First-principles data

- ferroelectric LiTaO<sub>3</sub> in R3c, rhombohedral, Na replacing Li, 1 in 8: r2SCAN calculated widest band gap in the vicinity of the Fermi level 4.240 eV, calculated HOMO-LUMO gap 4.240 eV; vs measured: undoped LiTaO3 (R3c): optical gap 4.64 eV (single crystal, optical absorption)
- AgNCO in Cmcm, orthorhombic: r2SCAN+D3(BJ) calculated widest band gap in the vicinity of the Fermi level 2.314 eV, calculated HOMO-LUMO gap 2.314 eV; vs measured: optical gap 4.0 eV (optical)